crystal; space group; system; method; remark; result; measured
Al0.67Sc0.33N in the flat-layer P6_3/mmc-type hexagonal structure (planarity imposed), 8.33% of cation sites occupied by B; -; film constrained in plane to the (0001) net of the wurtzite phase, equibiaxial strain 0%, alloy modeled by one Al28Sc16B4N48 SQS; DFT (LDA); not checked against measurements; "a lattice parameter 3.229 Å; unit-cell parameter c 4.501 Å"; -
layered hexagonal GaN, held flat; -; +1% biaxial strain relative to the wurtzite phase's (0001) plane; DFT-PBEsol; not checked against measurements; "a lattice parameter 3.214 Å; unit-cell parameter c 4.968 Å"; -
HfO2 (polar orthorhombic Pca2₁) doped with Ca on 3.12% of the cation sublattice and charge-balanced by vacancies on 1.56% of O sites; -; (111) film, in-plane biaxial strain -3%, a single quasi-random Hf31CaO63 configuration; DFT-PBEsol; not checked against measurements; "a lattice parameter 5.165 Å; unit-cell parameter b 4.974 Å; unit-cell parameter c 5.018 Å"; -
Zn and Hf co-doped wurtzite GaN (12.5% and 12.5% of cation sites, respectively); -; no applied stress, one SQS realization with cell contents Ga36Zn6Hf6N48; DFT-PBEsol; not checked against measurements; "a lattice parameter 3.245 Å; unit-cell parameter c 5.206 Å"; -
Mg and Hf co-doped wurtzite AlN (8.33% and 8.33% of cation sites, respectively); -; (0001) film, in-plane biaxial strain +3%, a single quasi-random Al40Mg4Hf4N48 configuration; DFT-PBEsol; not checked against measurements; "a lattice parameter 3.275 Å; unit-cell parameter c 4.861 Å"; -
Hf-substituted perovskite SrTiO3 (1 Hf on Ti sites per 4 formula units); -; (001) layer strained to match SrRuO3 in plane, space group P1, pseudocubic setting with a ≤ b; DFT-PBEsol; "not checked against measurements; functionals give different space groups; for one orientation of the dopants"; "unit cell parameter a 3.900 Å; b lattice parameter 3.900 Å; c-axis length 4.002 Å; volume per formula unit 60.87 Å3; avg. ∠M–X–M (X = anion linking MX₆ octahedra) 168.3 °"; -
rocksalt-structured Al0.67Sc0.33N with substitutional Lu at a cation fraction of 16.7%; -; no applied stress, one SQS realization with cell contents Al24Sc16Lu8N48; r2SCAN+rVV10; not checked against measurements; a lattice parameter 4.344 Å; -
Al0.67Sc0.33N (wurtzite), La content 16.7% of cation sites; -; (0001) film, in-plane biaxial strain +1%, a single quasi-random Al24Sc16La8N48 configuration; r2SCAN+rVV10; not checked against measurements; "a lattice parameter 3.451 Å; unit-cell parameter c 5.099 Å"; -
polar orthorhombic (Pca21) Hf0.5Zr0.5O2 with Gd on 12.5% of the cation sites and compensating vacancies on 3.12% of the O sites; -; (001) film at -2% biaxial strain, one quasi-random Hf14Zr14Gd4O62 cell; DFT (r2SCAN); not checked against measurements; "a lattice parameter 5.179 Å; unit-cell parameter b 4.996 Å; unit-cell parameter c 5.221 Å"; -
GaN in the flat-layer P6_3/mmc-type hexagonal structure (planarity imposed), 8.33% of cation sites occupied by Y; -; film constrained in plane to the (0001) net of the wurtzite phase, equibiaxial strain -2%, alloy modeled by one Ga44Y4N48 SQS; r2SCAN+rVV10; not checked against measurements; "a lattice parameter 3.167 Å; unit-cell parameter c 5.591 Å"; -
Mg and Zr co-doped wurtzite AlN (16.7% and 16.7% of cation sites, respectively); -; (0001) film, in-plane biaxial strain +2%, a single quasi-random Al32Mg8Zr8N48 configuration; DFT (r2SCAN); not checked against measurements; "a lattice parameter 3.312 Å; unit-cell parameter c 4.940 Å"; -
Ga0.75Sc0.25N (wurtzite), Lu content 8.33% of cation sites; -; no applied stress, one SQS realization with cell contents Ga32Sc12Lu4N48; r2SCAN+rVV10; not checked against measurements; "a lattice parameter 3.316 Å; unit-cell parameter c 5.194 Å"; -
GaN in the flat-layer P6_3/mmc-type hexagonal structure (planarity imposed), 33.3% of cation sites occupied by In; -; film constrained in plane to the (0001) net of the wurtzite phase, equibiaxial strain -1%, alloy modeled by one Ga32In16N48 SQS; DFT (r2SCAN); not checked against measurements; "a lattice parameter 3.271 Å; unit-cell parameter c 5.533 Å"; -
GaN in the flat-layer P6_3/mmc-type hexagonal structure (planarity imposed), 50% of cation sites occupied by Y; -; no applied stress, one SQS realization with cell contents Ga24Y24N48; DFT (LDA); not checked against measurements; "a lattice parameter 3.633 Å; unit-cell parameter c 4.755 Å"; -
hcp Ru; P63/mmc, No. 194; -; DFT-PBEsol; -; "unit-cell parameter a 2.6912 Å; c-axis length 4.2476 Å"; a = 2.704, c = 4.282 Å (hcp, 298 K)
Ta2La3N6; I4/mmm, No. 139; -; DFT (r2SCAN); -; "unit-cell parameter a 4.069 Å; c-axis length 20.191 Å"; a = 4.067, c = 20.451 Å (293 K, diffraction)
ZrO2 (Pca2₁) doped with Ce at 6.25% of the cation sublattice; -; (001) film, in-plane biaxial strain 0%, a single quasi-random Zr30Ce2O64 configuration; DFT (r2SCAN); not checked against measurements; "a lattice parameter 5.305 Å; unit-cell parameter b 5.098 Å; unit-cell parameter c 5.125 Å"; -
Zn/Mo co-doped rocksalt GaN with 6.25% Zn and 2.08% Mo on the cation sites; -; no applied stress, one SQS realization with cell contents Ga44Zn3MoN48; DFT (LDA); not checked against measurements; a lattice parameter 4.195 Å; -
HfO2 (polar orthorhombic Pca2₁) doped with Pb on 9.38% of the cation sublattice and charge-balanced by vacancies on 4.69% of O sites; -; no applied stress, one SQS realization with cell contents Hf29Pb3O61; DFT-PBEsol; not checked against measurements; "a lattice parameter 5.279 Å; unit-cell parameter b 5.013 Å; unit-cell parameter c 5.108 Å"; -
Hf0.5Zr0.5O2 (polar orthorhombic, No. 29) doped with Sc on 6.25% of cation sites and F on 3.12% of anion sites; -; no applied stress, one SQS realization with cell contents Hf15Zr15Sc2O62F2; r2SCAN+rVV10; not checked against measurements; "a lattice parameter 5.247 Å; unit-cell parameter b 5.038 Å; unit-cell parameter c 5.068 Å"; -
HfO2 (polar orthorhombic Pca2₁) doped with Ba on 3.12% of the cation sublattice and charge-balanced by vacancies on 1.56% of O sites; -; (111) film, in-plane biaxial strain -1%, a single quasi-random Hf31BaO63 configuration; r2SCAN+rVV10; not checked against measurements; "a lattice parameter 5.230 Å; unit-cell parameter b 5.000 Å; unit-cell parameter c 5.049 Å"; -
AlN; P63mc, No. 186; wurtzite phase, under 8 GPa hydrostatic pressure; DFT-PBEsol; -; "unit-cell parameter a 3.079 Å; c-axis length 4.914 Å"; -
rock salt Al0.67Sc0.33N with Lu on 4.17% of the cation sites; -; stress-free, one quasi-random Al30Sc16Lu2N48 cell; DFT (r2SCAN); not checked against measurements; a lattice parameter 4.254 Å; -
Li2CuSn2; I41/amd; -; DFT (r2SCAN); -; "unit-cell parameter a 4.420 Å; c-axis length 19.283 Å"; a = 4.426, c = 19.409 Å (single crystal, single-crystal X-ray diffraction)
Sn2Au7Cs4; R-3m, No. 166; -; DFT (r2SCAN); -; "a (hexagonal axes) 6.932 Å; lattice parameter c (hexagonal setting) 29.615 Å"; -
wurtzite AlN with Ca on 18.8% of the cation sites and compensating vacancies on 6.25% of the N sites; -; stress-free, one quasi-random Al39Ca9N45 cell; r2SCAN+rVV10; not checked against measurements; "a lattice parameter 3.235 Å; unit-cell parameter c 4.988 Å"; -
filled skutterudite SnCo4Sb12; -; -; DFT (r2SCAN); -; unit-cell parameter a 9.137 Å; -
polar orthorhombic (Pca21) ZrO2 with Ti on 6.25% of the cation sites; -; (001) film at 0% biaxial strain, one quasi-random Zr30Ti2O64 cell; r2SCAN+rVV10; not checked against measurements; "a lattice parameter 5.264 Å; unit-cell parameter b 5.040 Å; unit-cell parameter c 5.069 Å"; -
SrRu2Ge2; I4/mmm; -; DFT (r2SCAN); -; "unit-cell parameter a 4.318 Å; c-axis length 10.336 Å"; -
wurtzite GaN with B on 8.33% of the cation sites; -; stress-free, one quasi-random Ga44B4N48 cell; DFT (LDA); not checked against measurements; "a lattice parameter 3.101 Å; unit-cell parameter c 5.059 Å"; -
Ca and Ti co-doped wurtzite AlN (8.33% and 8.33% of cation sites, respectively); -; (0001) film, in-plane biaxial strain -3%, a single quasi-random Al40Ca4Ti4N48 configuration; DFT-PBEsol; not checked against measurements; "a lattice parameter 3.092 Å; unit-cell parameter c 5.139 Å"; -
wurtzite AlN with Lu on 16.7% of the cation sites; -; (0001) film at 0% biaxial strain, one quasi-random Al40Lu8N48 cell; DFT-PBEsol; not checked against measurements; "a lattice parameter 3.214 Å; unit-cell parameter c 5.048 Å"; -